First-principles data

| Compound | Space group | System | Theory | Remark | Result | experiment |
|---|---|---|---|---|---|---|
| monoclinic RuGe$_2$ (ruthenium germanide) | No. 12 | uniaxial strain ∥ [100]: -1% | HSE06 | doubtful | computed direct band gap 0.538 eV | - |
| triclinic AgZn$_2$I$_5$ (silver zinc iodide) | No. 1 | at 4.5 GPa | DSH | - | computed direct band gap 3.822 eV | - |
| rhombohedral Hg$_2$Mg$_3$SSe$_4$ | No. 160 | - | HISS | - | computed direct band gap 1.367 eV; hole effective mass (harmonic mean over directions) 0.306 m_0 | - |
| tetragonal HgSe (mercury selenide) | No. 136 | at the lattice parameters of HgS | HSE06 | - | computed direct band gap 0.185 eV | unstrained HgSe (F-43m): band gap = 0.0 eV (zero-gap material) |
| orthorhombic HfZrO$_4$ (HZO) | No. 59 | shear strain of +2.25% between the [010] and [100] directions | HSEsol | - | computed direct band gap 5.765 eV | - |
| monoclinic Br$_3$ClCsInRb$_2$ | No. 6 | - | r2SCAN | - | computed direct band gap 3.693 eV | - |
| orthorhombic Al$_5$AsSb$_4$ | No. 44 | at the lattice parameters of Ga$_5$AsSb$_4$ | HSEsol | - | computed direct band gap 1.488 eV | - |
| triclinic HgGaBr$_4$ (mercury gallium bromide) | No. 2 | - | HSE06+D3(BJ) | - | computed direct band gap 3.598 eV; hole effective mass (harmonic mean over directions) 1.140 m_0; G$_{Hill}$ 7.16 GPa; VRH-averaged elastic modulus E 18.07 GPa; Poisson's ratio ν$_H$ in the Hill approximation 0.262 | - |
| rhombohedral CsLaIn$_2$Br$_6$ (cesium lanthanum indium bromide) | No. 146 | - | GW (G0W0 from r2SCAN) | - | computed direct band gap 5.333 eV | - |
| Cu2SiSe3 | Imm2 | - | HSE06 | doubtful | computed direct band gap 0.564 eV | - |
| anatase-type zirconia | No. 141 | at 4 GPa | SCAN | - | computed direct band gap 4.743 eV | ZrO2 (monoclinic, P21/c) at ambient pressure: smallest direct gap = 5.3 eV (electron energy loss spectroscopy) |
| tetragonal Al$_6$N$_8$SiZn | No. 111 | at the lattice parameters of ZnGa$_6$SiN$_8$ | HISS+SOC | - | computed direct band gap 4.637 eV | - |